Simulation summary

Compound	Space group	Case	experimental value	Method	Remark	Energy of formation [eV/atom]
Al2GaSc4N7	R3m, no. 160	-	-	PET-OMat-S+D3(BJ) (machine-learned potential)	-	-1.6
Fe3Co2Ni	P4/mmm	-	-	DFT (PBE)	-	0.0
VInTe4	P2/m, no. 10	-	-	PBE+D3(BJ)	-	-0.2
SnZnGe2N4	Cm	-	-	DFT-LDA	-	-0.2
HfZrNbN3	P3m1	-	-	PW91	-	-1.5
ordered Cd0.25Zn0.75O	P3m1, no. 156	-	-	AM05	doubtful: it includes the strain energy of another functional's geometry	-1.3
GeSb2S2Te2	Cm, no. 8	-	-	MACE-MPA-0 (machine-learned potential)	-	-0.1
rock-salt InN	Fm-3m	started as Pmmn	InN (P63mc): formation enthalpy -4.8 kcal/mol, or -0.104 eV/atom (298 K)	DFT (PBEsol)	doubtful: it includes the strain energy of another functional's geometry	0.1
WSSe	-	two-dimensional (2D) nanosheet	-	DFT (PBE)	-	-0.7
PdPt3Ge4	Pm, no. 6	-	-	r2SCAN meta-GGA	-	-0.5
GaAuNI	R3m, no. 160	-	-	PET-OMat-S (machine-learned potential)	doubtful: it includes the strain energy of another functional's geometry	0.2
Ge5Si9	R3m	-	-	PET-OMAD-S (machine-learned potential)	-	0.0
A15 AlNb3	Pm-3n, no. 223	-	formation enthalpy -77 kJ/mol (powder, 298 K, Knudsen effusion vapour pressure)	PET-OMat-S (machine-learned potential)	-	-0.2
STAS (Sr3Al3Si2TaO14)	-	-	-	DFT (PBEsol)	-	-3.1
Mo2TaSc	P2/m, no. 10	-	-	DFT (PBEsol)	doubtful: it includes the strain energy of another functional's geometry	0.1
InSc5N6	C2/m, no. 12	-	-	DFT (PBE)	-	-1.5
ordered PdTeSe0.5S0.5	P3m1, no. 156	ordered P3m1 structure with 38% unlike-atom pairs	-	DFT-LDA	-	-0.4
ordered NiSi0.5Ge0.5	Pmc2_1, no. 26	-	-	DFT (PBEsol)	-	-0.4
Ag2P	P6/mmm	-	-	r2SCAN meta-GGA	-	0.5
Zr3Mg2Ba3Sb10	Amm2, no. 38	-	-	MS2	doubtful: it includes the strain energy of another functional's geometry	-0.5
BiTaK2O6	P4/mmm, no. 123	-	-	DFT (PBE)	-	-1.9
SnInCu6	P4/mmm, no. 123	-	-	DFT-LDA	doubtful: it includes the strain energy of another functional's geometry	0.1
ThAu	Cmcm	-	-	LAK	-	-0.7
BiCs3	P6_3/mmc, no. 194	-	-	r2SCAN meta-GGA	-	-0.4
BiSbSe3	C2/m, no. 12	-	-	r2SCAN+D3(BJ)	-	-0.3
Ni4B3	C2/c, no. 15	-	Ni4B3 (orthorhombic, Pnma): formation enthalpy -179.1 kJ/mol, or -0.2652 eV/atom (298 K)	PET-OMat-S (machine-learned potential)	-	-0.3
AlMnVC	P3m1, no. 156	ordered P3m1 structure with 33% unlike-atom pairs	-	MACE-MPA-0 (machine-learned potential)	-	-0.3
ZrTi2Sr3O9	P4/mmm, no. 123	-	-	DFT (PBE)	-	-3.2
ordered Li2TiSi0.5Ge0.5O5	P-4m2, no. 115	-	-	DFT (PBEsol)	-	-2.6
MnHfSi	Pnma, no. 62	-	-	DFT (PBEsol)	-	-0.7
ordered Sn0.25Si0.75O2	Immm, no. 71	-	-	SevenNet-0 (machine-learned potential)	-	-2.3
HfSiC2	P3m1, no. 156	-	-	DFT (PBEsol)	-	-0.1